Computed values

r²SCAN run on Cr4SnSe8 (F-43m) (remark: the magnetic order is undecided) finished: largest atomic magnetic moment = 2.92 Bohr magnetons, volume magnetization μ0M = 0.46 T, magnitude of the spin polarisation P at the Fermi energy = 80 %, energy by which FM order is favored over the best competing order = 2 meV per magnetic atom
r²SCAN run on rock salt InTe finished: smallest principal value of ħω_p = 6.59 eV, ratio of the second-largest to the largest principal plasma energy = 1, solar absorption efficiency of a flat surface = 39 %, luminous transmittance in daylight (10 nm film) = 25 %, quasi-static Q_LSPR (−ε1/ε2) at 532 nm = 0.00, optical reflectivity at a wavelength of 532 nm = 52 %
r²SCAN run on Ga6As (R-3m) finished: crystallographic density Dx = 5.10 g/cm3, energy relative to the most stable decomposition products = 105 meV/atom, energy of cohesion = 2.87 eV per atom, DOS at EF = 0.12 per eV per atom
AMSET without the carriers' screening of phonons (r2SCAN's bands fitted to HSE06's, with spin-orbit coupling) run on InGa2Sb3 (Cc) finished: electron POP scattering rate at 600 K (undoped crystal) = 4.3 per ps, Fröhlich scattering fraction for electrons in the impurity-free crystal at 600 K = 78 %
r²SCAN run on Sc3Ru2Ge3 (Cmcm) finished: atomic volume = 17.7 Å³/atom
r²SCAN run on Ba5Sb3O (I4/mcm) finished: bulk modulus K = 29 GPa
HSE06 with spin-orbit coupling run on BiSc3Te2 (Immm) finished: log10 of the conduction electron concentration in cm⁻³ at room temperature (HSE06) = 21.62
phonons alone in r2SCAN, at 300 K run on BaCu6As4 (I4/mmm) finished: r2SCAN electron mean free path at room temperature, including any spin-orbit correction = 4.6 nm, intrinsic (phonon-limited) resistivity ρe-ph at room temperature (r²SCAN plus SOC correction, if any) = 33.06 micro-ohm cm
r²SCAN run on CeO (Fm-3m) (remark: the magnetic order is undecided) finished: largest atomic magnetic moment = 0.72 Bohr magnetons, volume magnetization μ0M = 0.00 T, magnitude of the spin polarisation P at the Fermi energy = 0.00 %
r²SCAN run on Nb4NiGe (I422), (110)-oriented surface, non-spin-polarized finished: γ_surf = 2.60 J/m2
r2SCAN, with independent particles run on double perovskite Ba2GdNbO6 (I4/m), gap: own finished: thickness needed to block 193 nm light to OD 3 = 181 nm, film refractive index at 193 nm = 2.22, optical constant k of the film at 193 nm = 0.58
r2SCAN+rVV10 run on Ag2HgSiSe2S2 (C2) finished: crystallographic density Dx = 5.93 g/cm3, energy relative to the most stable decomposition products = 43 meV/atom, energy of cohesion = 3.28 eV per atom
Ziman's formula (on r2SCAN's electron-phonon coupling, with PBEsol's spin-orbit correction) run on PtSi2 (Pnnm) finished: phonon-limited TCR at room temperature (r2SCAN, including any SOC correction) = 0.383 % per K
HSE06, with r2SCAN's spin-orbit correction run on BaSi4O9 (P321) finished: calculated photodiode band gap = 6.48 eV
r²SCAN run on Ga2MoO6 (P42/mnm) finished: crystallographic density Dx = 5.93 g/cm3, energy relative to the most stable decomposition products = 72 meV/atom, energy of cohesion = 5.16 eV per atom
r²SCAN run on Y4Pt3Ga (Pm) finished: atomic volume = 22.5 Å³/atom
r2SCAN+rVV10 run on Mg2HgSe3 (Cc) finished: magnetic moment per atom = 0.00 μB per atom
r²SCAN run on chalcopyrite CuBS2, temperature: 600, carriers: electrons, doping: 19 finished: AMSET electron mobility along the second-best axis at 600 K = 156 cm²/(V s), Fröhlich scattering fraction for electrons in the impurity-free crystal at 600 K = 91 %, electron POP scattering rate at 600 K (undoped crystal) = 25.2 per ps, electron drift mobility μ computed using AMSET at a carrier density of 10¹⁹ cm⁻³ and 600 K = 67 cm²/(V s), n-type electrical conductivity from AMSET at a carrier density of 10¹⁹ cm⁻³ and T = 600 K = 107 S/cm, AMSET power factor at 600 K and optimal electron doping along the most favourable axis = 38.1 μW/(cm K²)
r²SCAN run on Al4TiO8 (C2/m) finished: κ_lat along the a axis at room temperature from the phonon Boltzmann equation in r2SCAN = 10.84 W/mK, κL along b at room temperature (r2SCAN, phonon BTE) = 30.71 W/mK, κph ∥ c (300 K, BTE, r2SCAN) = 13.76 W/mK, Λ at κ_cum/κL = 0.5 (r2SCAN phonon BTE, 300 K) = 34.6 nm, average LTC at room temperature excluding isotope scattering, from r2SCAN Boltzmann transport calculations = 18.81 W/mK, four-phonon scattering fraction for heat-carrying modes at room temperature from the Boltzmann transport equation with r2SCAN = 6.0 %
HSE06 run on Cu2SiTe2Se (Cmc21) finished: calculated Eg^dir = 1.20 eV
HSE06 run on CdZnS2 (P-4m2) finished: calculated band gap = 2.58 eV
r²SCAN run on TaMo2Be2 (P4/mbm) finished: bulk modulus K = 224 GPa
r²SCAN run on Bi4Mn3ScO12 (C2) finished: atomic volume = 12.7 Å³/atom
r²SCAN run on MnFeCo6 (Amm2) finished: atomic volume = 11.3 Å³/atom
r²SCAN run on X1-Er2SiO5 finished: crystallographic density Dx = 7.57 g/cm3, energy relative to the most stable decomposition products = 14 meV/atom; vs measured: Er2SiO5 (C2/c): density = 6.8 g/cm³
HSE06 run on chalcopyrite CdGeP2 finished: aa component of the lattice thermal conductivity tensor at room temperature (phonon Boltzmann equation, DFT-HSE06) = 15.50 W/mK, κph,b (300 K, HSE06 BTE) = 15.50 W/mK, phonon thermal conductivity along c at room temperature from Boltzmann transport calculations with the HSE06 hybrid functional = 15.55 W/mK, HSE06 BTE mean free path Λ50 at 50% thermal conductivity accumulation at room temperature = 395.8 nm, average isotopically pure lattice thermal conductivity at room temperature (BTE, HSE06) = 16.08 W/mK, fractional four-phonon scattering rate Γ4/Γ_tot of heat-carrying phonons at room temperature from the HSE06 Boltzmann transport equation (BTE) = 10.8 %; vs measured: thermal conductivity = 11 W/(m K) (298 K), thermal conductivity = 11 W/(m K) (chalcopyrite, 300 K)
PBE0 run on Dy2O3 (P-3m1) (remark: 4f levels left out) finished: calculated band gap = 6.48 eV; vs measured: Dy2O3 (Ia-3): band gap = 4.8 eV
r2SCAN+rVV10 run on Nb3Mo3AlSn (Pmm2) finished: formation enthalpy = -0.21 eV per atom
AMSET (r2SCAN's bands fitted to HSE06's, without spin-orbit coupling) run on Mg2ZnO3 (P-3m1), temperature: 300, bands: hse06, carriers: electrons, doping: 19 finished: S (AMSET, ne = 10¹⁹ cm⁻³, T = 300 K) = -128 uV/K, n-type PF_max at room temperature calculated with AMSET = 3.4 μW/(cm K²), AMSET power factor at room temperature and optimal electron doping along the most favourable axis = 3.4 μW/(cm K²), thermoelectric power factor (PF) anisotropy ratio, best/worst axis, with electron doping optimised for the best axis (AMSET, T = 300 K) = 1.0, ZT at optimal n-type doping (T = 300 K, assumed κL) = 0.10
r²SCAN run on Mn3GeC (I4/mcm) finished: atomic volume = 11.6 Å³/atom; vs measured: volume = 11.68 Å³/atom (diffraction)
r²SCAN run on PdCu5Al2 (Pbam) finished: bulk modulus K = 157 GPa
rev-vdW-DF2 run on Ba2InO (Cmcm) finished: magnetic moment per atom = 0.00 μB per atom